{"formula": "Pb3S2Se", "sg": "I4/mmm", "xc": "r2SCAN", "calculated minimum direct band gap [eV]": 0.648}
{"formula": "Ba3SiS4O", "sg": "R3m", "case": "at the lattice parameters of Ba3GeS4O", "xc": "r2SCAN", "calculated minimum direct band gap [eV]": 3.342}
{"formula": "tritin tetroxide (Sn3O4)", "sg": "Pbam", "xc": "DD-r2SCANH", "calculated minimum direct band gap [eV]": 2.382}
{"formula": "RbK3Na2As2", "sg": "P3m1", "xc": "LC-ωPBE", "calculated minimum direct band gap [eV]": 4.811}
{"formula": "BiP3", "sg": "R3", "xc": "M05", "calculated minimum direct band gap [eV]": 1.844}
{"formula": "SrAl2Ge2O8", "sg": "P-3", "xc": "HSE06", "calculated minimum direct band gap [eV]": 5.875}
{"formula": "SrAu2SiSSe3", "sg": "P1", "xc": "evGW@r2SCAN", "calculated minimum direct band gap [eV]": 2.905}
{"formula": "AgInSiSe4", "sg": "I-4", "xc": "HSE06", "calculated minimum direct band gap [eV]": 2.373, "hole effective mass m_h* harmonically averaged over directions [mₑ]": 0.968}
{"formula": "CsYTe2", "sg": "P63/mmc", "case": "at the lattice parameters of CsLaTe2", "xc": "AK13", "calculated minimum direct band gap [eV]": 2.912}
{"formula": "NaIrS2", "sg": "R-3m", "xc": "CAM-B3LYP", "calculated minimum direct band gap [eV]": 5.209}
{"formula": "ordered SrTe0.25Se0.75", "sg": "P4/mmm", "xc": "HSE06", "calculated minimum direct band gap [eV]": 2.751}
{"formula": "Cu2Sc2STe3", "sg": "C2", "xc": "HSE06", "calculated minimum direct band gap [eV]": 1.090}
{"formula": "Al3BAs4", "sg": "Pmm2", "case": "at the lattice parameters of Al3BP4", "xc": "PBEsol", "calculated minimum direct band gap [eV]": 0.432}
{"formula": "ordered Ge0.5Si2.5C", "sg": "Pmm2", "case": "under uniaxial strain of +3.6% in the [100] direction, other dimensions fixed", "xc": "HISS", "remark": "doubtful", "calculated minimum direct band gap [eV]": 0.497}
{"formula": "B4NPAs2", "sg": "Pm", "xc": "HSE12", "calculated minimum direct band gap [eV]": 1.252}
{"formula": "CsKCd2SPo2", "sg": "Cm", "case": "+3.6% biaxial strain in the (001) plane, other dimensions held", "xc": "rev-vdW-DF2", "calculated minimum direct band gap [eV]": 0.824}
{"formula": "BaAg2SnS4", "sg": "I222", "xc": "GW (G0W0@HSE06)", "calculated minimum direct band gap [eV]": 2.511}
{"formula": "Sr4GeS5", "sg": "I4", "case": "at 1 GPa", "xc": "optB88-vdW", "calculated minimum direct band gap [eV]": 2.721}
{"formula": "ordered Mg0.4Zn0.6Te", "sg": "I-4m2", "xc": "B3PW91", "calculated minimum direct band gap [eV]": 2.692}
{"formula": "Tl3SO4F", "sg": "P-43m", "xc": "HSE06", "calculated minimum direct band gap [eV]": 4.343}
{"formula": "Ba2Ag2S2Se", "sg": "C2/m", "case": "+3% biaxial strain in the (001) plane, other dimensions held", "xc": "N12", "calculated minimum direct band gap [eV]": 1.296}
{"formula": "BaVAsO6", "sg": "P312", "xc": "B3PW91", "calculated minimum direct band gap [eV]": 3.208}
{"formula": "SnPbZn2SeTe3", "sg": "Pm", "xc": "HSE06", "calculated minimum direct band gap [eV]": 1.048}
{"formula": "SrIn2Se4", "sg": "I422", "case": "at the lattice parameters of CaIn2Se4", "xc": "HSE12s", "calculated minimum direct band gap [eV]": 2.831}
{"formula": "AuAlS2", "sg": "P2/c", "xc": "r2SCAN", "calculated minimum direct band gap [eV]": 1.691}
{"formula": "γ-magnesium orthogermanate", "case": "uniaxially strained by -3% along [001]", "xc": "HISS", "calculated minimum direct band gap [eV]": 6.695, "E_strain [meV atom⁻¹]": 6.835, "axial stress under uniaxial loading (tensile positive) [GPa]": -7.298, "expt.": "Mg2GeO4 (spinel, Fd-3m): optical gap 5.1 eV (film, spectroscopic ellipsometry)"}
{"formula": "chalcopyrite BeSiN2", "sg": "I-42d", "case": "+1% biaxial strain in the (110) plane", "xc": "HSE06", "calculated minimum direct band gap [eV]": 4.893}
{"formula": "Cu2ThSb2", "sg": "P-3m1", "case": "at the lattice parameters of Na2ThSb2", "xc": "HISS+SOC", "calculated minimum direct band gap [eV]": 1.069}
{"formula": "Pb2SSe", "sg": "I41/amd", "xc": "SCAN", "calculated minimum direct band gap [eV]": 0.572, "expt.": "PbS0.5Se0.5 (alloy, Fm-3m): band gap 0.33 eV (300 K)"}
{"formula": "3R-LaCuO2", "case": "under uniaxial strain of +3% in the [11-20] direction, other dimensions fixed", "xc": "WC", "calculated minimum direct band gap [eV]": 2.392}
{"formula": "InGa4P3As2", "sg": "R3m", "case": "uniaxially strained by +1.5% along [11-20]", "xc": "HSE06", "calculated minimum direct band gap [eV]": 1.490, "E_strain [meV atom⁻¹]": 1.887, "axial stress under uniaxial loading (tensile positive) [GPa]": 1.785}
{"formula": "Ba2ZrTiN4", "sg": "P4mm", "case": "+2.4% (001) biaxial strain, out-of-plane dimension fixed", "xc": "DD-RSH-CAM", "calculated minimum direct band gap [eV]": 2.434}